DFT results

Compound & Space group & Case & Theory & Remark & Result & observed \\
\hline
cubic InZnPtTi & F-43m & in the TiNiZnIn lattice & BEEF-vdW & - & mean Fermi velocity 3.481 10⁵ m/s & - \\
monoclinic Ga2CaO4 & P21/m & - & LMBJ & doubtful & hole mass (harmonic mean over directions) 2.250 m_e & - \\
cubic CuPd2In & Fm-3m & - & RPA@r2SCAN & - & energy of formation -0.48 eV/atom & - \\
monoclinic Y2GaBP4 & Pm & - & r2SCAN & - & energy of formation -0.75 eV/atom & - \\
Ti6Mo2Cu3Ni & I4mm & - & r2SCAN+rVV10 & - & volume 14.5 Å³/atom & - \\
rhombohedral Sn2Au2InCu & R3m & - & r2SCAN & - & volume 22.2 Å³/atom & - \\
tetragonal Cu2AgMg & I4/mmm & - & PBEsol & - & lowest optical phonon at the zone centre (negative if imaginary) 133.7 cm⁻¹ & - \\
tetragonal Al3CuNiRu & P4mm & - & r2SCAN+rVV10 & - & volume 12.6 Å³/atom & - \\
monoclinic ordered Cs0.4Na0.6H & C2/m & - & r2SCAN & without LO-TO splitting & top optical phonon 834 cm-1 & - \\
cubic RuW2Ta & F-43m & - & PET-OMAD-S (machine-learned potential) & - & volume 15.6 Å³/atom & - \\
tetragonal Al4Ge & I4/m & - & PBEsol & without LO-TO splitting & top optical phonon 284 cm-1 & - \\
orthorhombic TaB2 & Pmmn & - & RPA@r2SCAN & - & energy of formation -0.31 eV/atom & TaB2 (P6/mmm): formation enthalpy = -50.2 kcal/mol, or -0.726 eV/atom \\
monoclinic NaO & C2/m & - & r2SCAN & - & highest zone-centre vibration of the computed cell 849.9 cm⁻¹ & - \\
rhombohedral FeLaO3 & - & - & HSE06 & doubtful: it includes the strain energy of another functional's geometry & energy of formation -2.68 eV/atom & FeLaO3 (Pnma): formation enthalpy = -1351 kJ/mol (compiled experimental thermochemistry) \\
hexagonal ordered Mg0.75Cd0.25O & P-6m2 & - & PBEsol & - & lowest optical phonon at the zone centre (negative if imaginary) 110.0 cm⁻¹; mean electronic relative permittivity 3.657; long-wavelength refractive index (mean over directions) 1.912 & - \\
cubic Zn2CuPd & Fm-3m & - & HISS & - & theoretical band gap 0.00 eV & - \\